Calculated properties

Q: What does DFT-PBEsol give for cubic tin silicide (Sn₇Si) [No. 215] (remark: doubtful)?
A: The near-Fermi-level density of states (DOS, window half-width ≈ 0.2 eV) is 0.046 states/eV per atom.

Q: What does PET-OMat-S (machine-learned potential) give for filled skutterudite CaFe₄Sb₁₂?
A: The atomic volume is 23 Å^3/atom.

Task: estimate the PET-OMAD-S (machine-learned potential) result for PbSiC2 [P-3m1] (remark: doubtful: it includes the strain energy of another functional's geometry).
Answer: ΔHf 1.1 eV per atom

Q: What does DFT-r2SCAN give for ZnSiN2 [Ima2]?
A: The volumetric mass density is 4.257 g/cm3, the average nearest-neighbor distance ⟨dNN⟩ is 1.774 Å, the cell length a is 5.352 Å, the b-axis length is 7.030 Å, the unit-cell parameter c is 5.038 Å and the average distance from the Si site to its 4 nearest neighbors is 1.735 Å.

Task: estimate the DFT (LDA) result for tetragonal hafnium zirconium titanium sulfide (Hf₂ZrTiS₈) [No. 111] (at 2.5 GPa).
Answer: atomic volume 19 Å^3/atom

Task: estimate the revTPSS result for cubic BTO [No. 221] (+1.5% shear strain between [110] and [001]).
Answer: energy relative to the unstrained structure 1.156 meV/atom and shearing stress 1.884 GPa

Q: What does SevenNet-l3i5 (machine-learned potential) give for orthorhombic Zn₃SeTe₂ [No. 36] (+4.5% biaxial strain in the (001) plane)?
A: The energy relative to the unstrained structure is 29.97 meV/atom and the ⟨σ∥⟩ (tension positive) is 3.567 GPa.

Task: estimate the PBE+D3 result for tetragonal intermetallic AgCuZn₂ [No. 123].
Answer: near-Fermi-level density of states (DOS, window half-width ≈ 0.2 eV) 0.253 states/eV per atom and average Fermi velocity 12.12 10⁵ m/s

Q: What does DFT-PBEsol give for tetragonal rubidium tetrabromopalladate [No. 123]?
A: The Voigt–Reuss–Hill shear modulus is 6.53 GPa, the E_VRH is 16.32 GPa, the elastic constant C11 is 20.97 GPa, the elastic constant C12 is 3.91 GPa and the elastic constant C13 is 7.35 GPa.

Q: What does PET-OMat-S (machine-learned potential) give for scheelite-type sodium lanthanum tungstate [No. 82] (+3% uniaxial strain along [001], other dimensions held)?
A: The energy relative to the unstrained structure is 3.554 meV/atom and the applied uniaxial stress (σ > 0 for tension) is 2.566 GPa.

Q: What does DFT-HSE06 give for monoclinic SnGeO₂ [No. 8]?
A: The calculated band gap Eg is 2.4 eV.

Task: estimate the DFT-PBE result for tetragonal cobalt nickel silicide (CoNi₄Si₁₀) [No. 139] (+1% biaxial strain in the (001) plane).
Answer: cell length a 3.874 Å, unit-cell parameter c 26.66 Å, volumetric mass density 4.770 g/cm3, average nearest-neighbor distance ⟨dNN⟩ 2.339 Å, distance from silicon to the closest atom in its first coordination shell 2.334 Å and d_max from Si to its first coordination shell 2.739 Å

Q: What does DFT-HSE06 give for a free-standing 2D crystal of InBiNb₂S₄Se₄ (remark: doubtful)?
A: The ionization potential is 6.2 eV.

Q: What does DFT-PBEsol give for 2H delafossite cuprous aluminate (-4.5% uniaxial strain along [0001])?
A: The lowest Γ-point phonon frequency excluding acoustic modes (imaginary reported as negative) is 37.93 cm⁻¹.

Q: What does DFT (LDA) give for SnZnSeTe [P4/mmm]?
A: The bulk modulus is 62 GPa.

Q: What does DFT-PBE give for TaVO5 [I4mm]?
A: The atomic volume is 17 Å^3/atom.
Experiment gives TaVO5 (Pnma) a volume of 16.19 Å³/atom (diffraction).

Q: What does PET-OMat-S (machine-learned potential) give for CuAu-ordered InGaP2 [P-4m2] (remark: without LO-TO splitting)?
A: The highest optical phonon frequency at Γ is 325 cm⁻¹.
Experimentally, InGaP2 (alloy, F-43m) has a highest zone-centre phonon of 372 cm⁻¹ (infrared transmission).

Task: estimate the HSE06@PBE result for tetragonal HZO [No. 115] (+1% biaxial strain in the (001) plane).
Answer: calculated band gap Eg 6.1 eV

Q: What does PET-OMat-S (machine-learned potential) give for orthorhombic titanium vanadium tungsten nitride (TiVW₂N₂) [No. 20] (-3% biaxial strain in the (001) plane)?
A: The atomic volume is 11 Å^3/atom.

Q: What does DFT-PBE give for trigonal silver(I) oxide [No. 164] (on the lattice of Ti2O)?
A: The near-Fermi-level density of states (DOS, window half-width ≈ 0.2 eV) is 0.560 states/eV per atom, the average Fermi velocity is 4.408 10⁵ m/s, the direction-averaged ωp is 5.368 eV, the intraband plasma frequency ωp (E ∥ ab) is 5.315 eV, the ħω_p,c is 5.472 eV and the mean ρ0 × λ over crystal directions is 9.195 10⁻¹⁶ Ω m².

Q: What does rVV10 give for alpha-MoCl3 [C2/m] (-1.2% biaxial strain in the (001) plane)?
A: The net magnetization is 0.0 μ_B/atom.

Task: estimate the PBE+D3(BJ) result for monoclinic NbPtSe₂Te₂ [No. 10] (on the lattice of VPtSe2Te2).
Answer: near-Fermi-level density of states (DOS, window half-width ≈ 0.2 eV) 0.592 states/eV per atom

Task: estimate the r²SCAN+rVV10 result for tetragonal Cd₂SeTe [No. 129] (started as Pmn21).
Answer: ΔHf -0.5 eV per atom

Task: estimate the vdW-DF-C09 result for CoNiI4 [C2/m] (+3% biaxial strain in the (100) plane, other dimensions held).
Answer: calculated band gap Eg 0.0 eV